DFT results

crystal & space group & system & theory & remark & result & lab value \\
\hline
Al$_3$As$_5$In$_3$P & No. 156 & Ge incorporated on the Al sublattice (Ge$_{\mathrm{Al}}$) (site 2 of 3), 1 in 9 & DFT (PBE) & doubtful & substitutional energy 1.39 eV & - \\
AlInSb2 & P-4m2 & - & revTPSS & doubtful: it includes the strain energy of another functional's geometry & formation energy referenced to the F$\bar{4}$3m phases of InSb and AlSb 7.871 meV per atom & - \\
La2NiSnO6 & P21/c & (010) surface, 5.8 Å film & DFT (PBE) & - & largest on-site spin moment 1.461 μB & - \\
alpha-cristobalite silica & - & Sb incorporated on the Si sublattice (Sb$_{\mathrm{Si}}$), 1 in 8 & DFT (PBEsol) & - & cell spin magnetic moment 1 μB; largest on-site spin moment 0.212 μB & - \\
Ga3AlP2As2 & Cm & (010) surface, 6.0 Å film & MS2 & - & IP 5.50 eV & - \\
Ga$_2$NP & No. 156 & S incorporated on the N sublattice (S$_{\mathrm{N}}$) (site 1 of 2), 1 in 8 & MACE-MPA-0 (machine-learned potential) & - & substitutional energy -0.59 eV & - \\
MoN$_2$O$_2$Ti (001) surface & No. 12 & 6.3 Å film & MACE-MPA-0 (machine-learned potential) & - & γ$_{surf}$ 0.18 J m⁻² & - \\
3R-CaSi2 & R-3m & As substituting for Si, 1 in 32 & DFT (PBE) & doubtful & density of states N(E) averaged over approximately E$_F$ ± 0.4 eV 0.251 states/eV per atom & - \\
Al$_5$InN$_6$ (010) surface & No. 12 & 13.3 Å film & DFT (LDA) & doubtful: it includes the strain energy of another functional's geometry & γ$_{surf}$ 3.55 J m⁻² & - \\
Al$_{10}$MoW & No. 149 & neutral Al monovacancy (V$_{\mathrm{Al}}$) (site 2 of 5), 36-atom cell & DFT (PBEsol) & - & density of states N(E) averaged over approximately E$_F$ ± 0.4 eV 0.290 states/eV per atom & - \\
CHf$_2$N$_3$Zr$_2$ & No. 166 & neutral Hf-on-Zr antisite defect (Hf$_{\mathrm{Zr}}$), 32-atom cell, from the pure elements & PET-MAD-S 1.6 (machine-learned potential) & - & formation enthalpy 0.03 eV & - \\
AlGaTi$_2$ & No. 123 & - & DFT (PBE) & - & computed energy gap 0.00 eV & - \\
CuNiTi (110) surface & No. 107 & 4.3 Å film & DFT (PBE) & doubtful: it includes the strain energy of another functional's geometry & γ$_{surf}$ 1.93 J m⁻² & - \\
Ca$_2$O$_5$Sr$_3$ & No. 12 & Ba incorporated on the Sr sublattice (Ba$_{\mathrm{Sr}}$) (site 2 of 2), 1 in 9 & HSE06@PBE & - & computed largest E$_g$ near the Fermi energy 4.929 eV; computed HOMO-LUMO gap 4.929 eV & - \\
zinc-blende cadmium telluride (110) surface & - & 9.3 Å film & vdW-DF-C09 & - & γ$_{surf}$ 0.40 J m⁻² & - \\
c-silicon (111) surface & - & 9.4 Å film, hydrogen-capped & WC & - & IP 4.82 eV & - \\
Hf2SiSn & P21/m & (010) surface, 7.8 Å film & DFT (PBEsol) & - & WF 3.91 eV & - \\
Sb2SSeTe & R3m & sheet, 2 layers & PET-OMAD-S+D3(BJ) (machine-learned potential) & - & energy of cleavage 0.71 J m⁻² & - \\
CO$_6$Ti$_2$ & No. 21 & - & DFT (r2SCAN) & - & cell volume per atom 15.1 Å³ per atom & - \\
Pt$_2$Sn$_3$ & No. 194 & - & DFT (PBEsol) & - & cell volume per atom 21.4 Å³ per atom & volume 21.08 Å³/atom (diffraction) \\
Heusler AlRu$_2$Ti (110) surface & - & 4.3 Å film & optB88-vdW & - & WF 4.54 eV & - \\
Au$_3$Li$_2$Rb & No. 164 & - & r²SCAN+SOC & - & density of states N(E) averaged over approximately E$_F$ ± 0.4 eV 0.256 states/eV per atom & - \\
Mg3Cu2As2Te & P4/mmm & neutral Te vacancy, 32-atom cell & TPSS & - & density of states N(E) averaged over approximately E$_F$ ± 0.4 eV 0.317 states/eV per atom & - \\
Au$_3$CoCu$_2$In$_6$ & No. 10 & - & DFT (PBEsol) & - & cell volume per atom 20.2 Å³ per atom & - \\
PtSi$_2$Ti (010) surface & No. 26 & 14.0 Å film & DFT (r2SCAN) & - & density of states N(E) averaged over approximately E$_F$ ± 0.2 eV 0.551 states/eV per atom & - \\
φ-AgIn$_2$ (101) surface & - & 4.4 Å film & DFT (PBE) & - & mean nearest-neighbor separation 2.911 Å; film thickness (nucleus to nucleus) 3.261 Å; minimum atomic pair distance r$_{min}$ 2.906 Å & - \\
Ge$_2$MoSi$_2$W & No. 99 & - & DFT (PBEsol) & - & density of states N(E) averaged over approximately E$_F$ ± 0.4 eV 0.202 states/eV per atom & - \\
ZB gallium arsenide & - & neutral Ga self-interstitial (Ga$_{\mathrm{i}}$), 54-atom cell, As-rich & PBE+D3(BJ) & doubtful: it includes the strain energy of another functional's geometry & formation enthalpy 2.91 eV & - \\
MgCuZn₂O₄ & Pm & - & DFT (LDA) & - & average distance d$_{avg}$ from Cu to the 4 nearest atoms 1.948 Å & - \\
PtSSe$_3$Sn & No. 156 & As incorporated on the S sublattice (As$_{\mathrm{S}}$), 1 in 4 & PBE+D3(BJ) & - & density of states N(E) averaged over approximately E$_F$ ± 0.4 eV 0.198 states/eV per atom & - \\
indium bismuthide (11$\bar{2}$0) surface & No. 194 & 4.3 Å film & DFT (PBE) & doubtful & density of states N(E) averaged over approximately E$_F$ ± 0.4 eV 0.721 states/eV per atom & - \\
willemite-II silicon nitride & No. 220 & - & hybrid DFT (HSE06) & - & computed largest E$_g$ near the Fermi energy 5.534 eV; computed HOMO-LUMO gap 5.534 eV & Si3N4 (amorphous): band gap 5.0 eV (298 K) \\